Calculated properties

| compound | space group | case | functional | remark | result | measured |
|---|---|---|---|---|---|---|
| gamma-TiH | P42/mmc | at 7.5 GPa | GGA-PBEsol | - | density of states within about 0.2 eV of the Fermi level 0.543 states/eV per atom; mean Fermi velocity 2.688 10⁵ m/s | - |
| CaFeCoP2 | I-4m2 | - | r²SCAN | - | density of states within about 0.2 eV of the Fermi level 0.411 states/eV per atom | - |
| FePtGeSi | P2_1 | - | GGA-PBEsol | doubtful | formation energy -0.35 eV per atom | - |
| beta′-AuZn | - | (001) biaxial strain, ε∥ = +2%, ε⊥ = 0 | GGA-PBE | without LO-TO splitting | highest zone-center phonon frequency 114 cm⁻¹ | - |
| Ti4Si3Ge | P2/m | +1.2% biaxial strain in the (001) plane | GGA-PBEsol | - | theoretical band gap 0.00 eV | - |
| Ge7C | Pmn2_1 | - | GGA-PBEsol | - | lowest optical phonon at the zone centre (negative if imaginary) 41.84 cm⁻¹ | - |
| NbP | I41md | at 2.5 GPa | optB88-vdW | - | lowest optical phonon at the zone centre (negative if imaginary) 177.9 cm⁻¹ | - |
| VSi5C6 | P-4m2 | +0.75% [001] uniaxial strain | GGA-PBEsol | - | mean transverse strain -0.212 % | - |
| FeZnGeO4 | Pnma | - | PBE+U | - | formation energy -1.86 eV per atom | - |
| Nb2V2CN3 | Imm2 | +3% uniaxial strain along [001] | r²SCAN | - | longest distance from Nb to its first shell of neighbours 2.239 Å; mean transverse strain -0.638 % | - |
| ordered Hf0.5Zr0.5Ge | Pmmn | - | MACE-MPA-0 (machine-learned potential) | doubtful | shear modulus (Hill average) 47.56 GPa; Young's modulus (Hill average) 127.5 GPa; highest zone-centre vibration of the computed cell 217.7 cm⁻¹; Poisson's ratio (Hill average) 0.341; longitudinal speed of sound in a polycrystal 4.660 km/s; transverse speed of sound in a polycrystal 2.290 km/s | - |
| MgCrO4 | Cmcm | +1% [001] uniaxial strain | GGA-PBEsol | - | lattice constant a 5.462 Å; lattice constant b 8.320 Å; lattice constant c 6.425 Å; density 3.192 g/cm³; mean distance to the nearest neighbour 1.712 Å; shortest distance from Mg to its first shell of neighbours 2.064 Å | MgCrO4 (Cmcm): a = 5.497, b = 8.368, c = 6.147 Å (diffraction, on the paper's own axes) |
| ordered Ta0.5Nb0.5C | R-3m | - | GGA-PBEsol | - | density of states within about 0.2 eV of the Fermi level 0.332 states/eV per atom; mean Fermi velocity 7.582 10⁵ m/s | - |
| ordered Mg0.4Zn0.6O | Imm2 | -0.5% isotropic strain within the (001) plane | r²SCAN | - | volume 11.8 Å³ per atom | - |
| MoZr2TiSi8 | Amm2 | - | GGA-PBEsol | - | theoretical band gap 0.00 eV | - |
| Fe6TeSe5 | R32 | - | r²SCAN | - | net magnetic moment 0.00 μB per atom | - |
| M'-YTaO4 | - | -2.25% isotropic strain within the (001) plane | LDA | - | volume 11.4 Å³ per atom | unstrained YTaO4 (P2/c): volume 12.22 Å³/atom (diffraction) |
| Ti3NiSi4 | Pmm2 | at p = 16 GPa | GGA-PBE | - | density of states within about 0.2 eV of the Fermi level 0.633 states/eV per atom | - |
| α-La2S3 | - | +0.5% isotropic strain within the (001) plane | LDA | - | theoretical smallest direct gap 0.741 eV | unstrained La2S3 (γ, Th3P4-defect structure, I-43d): optical gap 2.9 eV |
| Cd4SSe2Te | Pmm2 | - | GGA-PBEsol | - | volume 28.7 Å³ per atom | - |
| Zr4S5Se3 | Cm | - | r²SCAN | doubtful: it includes the strain energy of another functional's geometry | formation energy -1.70 eV per atom | - |
| nevskite (BiSe) | - | -3% isotropic strain within the (0001) plane | GFN1-xTB (tight binding) | - | energy relative to the unstrained cell 11.30 meV/atom; mean in-plane stress, positive in tension -2.292 GPa | - |
| tetragonal scheelite BiVO4 | - | - | PBE+U | - | net magnetic moment 0.00 μB per atom | - |
| Ca2MnGaO5 | Cc | - | r²SCAN | - | largest spin moment on one atom 3.750 μB | - |
| V2Nb4C3 | P-3m1 | - | r²SCAN | - | volume 13.2 Å³ per atom | - |
| Cd3SeTe2 | P3m1 | - | HSEsol | - | theoretical band gap 1.01 eV | - |
| Ag3Cu3Sn2 | Pmm2 | - | PET-OMat-S (machine-learned potential) | - | lowest optical phonon at the zone centre (negative if imaginary) 20.58 cm⁻¹ | - |
| Be2MgZn2O5 | Cm | -1.5% biaxial strain in the (001) plane | CHGNet 0.3.0 (machine-learned potential) | - | energy relative to the unstrained cell 1.928 meV/atom; mean in-plane stress, positive in tension -2.118 GPa | - |
| La3TaO7 | Cmmm | -0.5% isotropic strain within the (001) plane | HSE06@PBE | - | theoretical smallest direct gap 5.498 eV | unstrained La3TaO7 (orthorhombic weberite, Cmcm): band gap 4.6 eV |
| TiVO4 | Pmn2_1 | +1% isotropic strain within the (001) plane | PBE+U | - | net magnetic moment 0.17 μB per atom | - |
| InGaZnO4 | R3m | +2% isotropic strain within the (0001) plane | GGA-PBEsol | - | volume 11.9 Å³ per atom | - |
| WMoS2Se2 | P3m1 | -2.4% biaxial strain in the (0001) plane | PBE+D3(BJ) | - | mean electron effective mass 0.66 electron masses | - |